DFT results

| Compound | Space group | Method | Remark | Result | expt. |
|---|---|---|---|---|---|
| CaPbTe2 | R-3m | PET-OMat-S (machine-learned potential) | without LO-TO splitting | maximum zone-center phonon frequency (no LO-TO splitting) 168 cm⁻¹ | - |
| 3R-silver indium oxide | - | PET-OMAD-S (machine-learned potential) | - | volume 14.7 Å³/atom | volume 14.63 Å³/atom (diffraction) |